First-principles data

| formula | symmetry | system | theory | remark | result | lab value |
|---|---|---|---|---|---|---|
| HfReSi | P-62m | - | r2SCAN+rVV10, from the Fermi surface | - | average unscreened plasma frequency 2.37 eV | - |
| LiRaP | P4/nmm, No. 129 | - | an independent-particle absorption spectrum (r2SCAN+rVV10, shifted to HSE06's gap) | - | maximum theoretical power conversion efficiency (PCE) of a solar absorber layer 100 nm thick 15.1 %; Δn at 589 nm 0.050; index of refraction at 589 nm 3.21; calculated absorption onset offset E_onset − Eg 0.01 eV | - |
| Zr2NSe2 | R-3m, No. 166 | - | DFT-r2SCAN | - | formation energy per atom -1.58 eV per atom | - |
| LiHgSbS3 | Cc, No. 9 | - | r2SCAN+rVV10 | - | formation energy per atom -0.57 eV per atom | - |
| NaTeO3 | Ima2 | - | DFT-r2SCAN | - | calculated band gap Eg 2.29 eV | - |
| ZnTe | P6422 | - | r2SCAN+rVV10 | - | electron band mass 0.19 m0 | ZnTe (F-43m): electron mass = 0.13 m_e |
| ZnC2 | P-6m2, No. 187 | wavelength: 633, thickness: 10 | r2SCAN, for the best-conducting or the mean polarisation | - | first plasmon energy Ep (best-conducting or mean polarisation) 8.21 eV | - |
| Li2HfN2 | P-3m1, No. 164 | temperature: 300, carriers: holes, doping: 19 | AMSET in r2SCAN with spin-orbit coupling | - | hole mobility at 300 K (AMSET) 97 cm²/Vs; thermoelectric power from AMSET for 10¹⁹ holes/cm³ at 300 K 239 uV/K; (S²σ)_max for hole doping (AMSET, T = 300 K) 20.8 μW/(cm K²) | - |
| K4Po2Te | R-3m, No. 166 | - | DFT-r2SCAN | - | high-frequency dielectric constant 4.88 | - |
| Bi2IrSe4Cl | C2/m, No. 12 | - | optB86b-vdW | - | magnetic moment 0.00 μB/atom | - |
| MgCN2 | R-3m, No. 166 | - | G0W0 with the Bethe-Salpeter equation (from r2SCAN) | estimated for the indirect exciton, with the direct one at 6.15 eV | calculated G0W0+BSE optical gap 5.64 eV | - |
| La2Hg2Cd12Zn3 | C2/m | - | PBEsol, at 300 K with vibrations | - | atomic volume at 300 K with phonon contributions (PBEsol) 21.35 Å^3/atom | - |
| HAsO2 | Pc, No. 7 | - | r2SCAN+D4 | - | crystallographic density Dx 3.47 g/cm³ | - |
| Y3InO6 | Ia-3, No. 206 | - | DFT-r2SCAN | - | volume per atom 14.5 Å^3/atom | - |
| HgMnS2 | P-4m2, No. 115 | - | DFT-r2SCAN | - | effective hole mass mh* along the direction of largest mass 3.22 m0; separation ΔE between the top valence band and the next lower band at the hole band edge 0.23 eV; minimum CB to CB+1 separation ΔE_min around the CBM 1.60 eV; smallest energy separation to the next band among states near the valence band maximum 0.07 eV | - |
| BaCuSi | P213, No. 198 | - | DFT-r2SCAN | - | minimum plasma energy over polarizations 2.07 eV; solar-weighted absorptance of a planar surface 52 %; negative of the ratio of the real to the imaginary part of the permittivity at 555 nm 0.00; reflectance at 555 nm 51 %; light transmittance τv of a layer of thickness 10 nm under daylight illumination 24 %; difference in reflectivity between polarization directions at a wavelength of 555 nm 0 points | - |
| Cs2YAcO4 | P3m1, No. 156 | - | DFT-PBEsol | - | formation energy per atom -2.57 eV per atom | - |
| SrCuSeF | P4/nmm, No. 129 | - | r2SCAN, of the electrons alone | - | RI 2.309; refractive index anisotropy (Δn) 0.385 | - |
| H3BO3 | P-1, No. 2 | - | r2SCAN+rVV10 | - | calculated min. direct gap 6.90 eV | - |
| SrN | C2/m, No. 12 | - | rev-vdW-DF2 | - | magnetic moment 0.12 μB/atom | - |
| LiGa2 | P63/mmc, No. 194 | - | DFT-r2SCAN | - | magnetic moment 0.00 μB/atom | - |
| K3Cu3As2 | R-3m | - | r2SCAN+rVV10 | - | crystallographic density Dx 3.99 g/cm³; energy relative to competing phases -6 meV/atom; cohesive energy (E_coh) 3.04 eV per atom | - |
| PtBi2 | Fm-3m, No. 225 | - | r2SCAN+rVV10 | - | solar-weighted absorptance of a planar surface 35 %; average 400–700 nm optical absorption per particle volume for a small spherical nanoparticle in water 15.4 μm² per μm³ | - |
| CaZnGa | P-6m2, No. 187 | - | DFT-r2SCAN | - | crystallographic density Dx 4.59 g/cm³; energy relative to competing phases 17 meV/atom; cohesive energy (E_coh) 2.60 eV per atom; total DOS at the Fermi energy 0.38 per eV per atom | - |
| Zr5HgBi3 | P63/mcm, No. 193 | - | DFT-r2SCAN | - | magnetic moment 0.00 μB/atom | - |
| Ti2NbAu | P42/mmc | - | r2SCAN+rVV10 | - | magnetic moment 0.00 μB/atom | - |
| ilmenite-type CdGeO3 | - | - | DFT-r2SCAN | - | crystallographic density Dx 6.83 g/cm³; energy relative to competing phases 12 meV/atom; cohesive energy (E_coh) 4.33 eV per atom | CdGeO3 (diopside type, C2/c): density = 5.7 g/cm³ (direct density measurement) |
| Cs2Sn2IBr5 | P4/mbm, No. 127 | - | r2SCAN+rVV10 | - | volume per atom 39.1 Å^3/atom | - |
| CsK2P11 | R32, No. 155 | - | HSE06 with spin-orbit coupling | - | calculated band gap Eg 2.67 eV | - |
| YbNiAl4 | Cmcm, No. 63 | - | DFT-r2SCAN | - | room-temperature resistivity 10.8 uOhm cm | - |
| CuCoO2 delafossite | - | - | DFT-r2SCAN | - | high-frequency dielectric constant 10.44; frequency of the softest optical mode at the Brillouin-zone center 145 cm-1; highest Γ-point phonon frequency including LO–TO splitting 743 cm-1; average frequency of the IR-active modes 452 cm-1 | - |
| Ca2PdBN2 | P4/mmm | - | DFT-r2SCAN | - | formation energy per atom -0.92 eV per atom | - |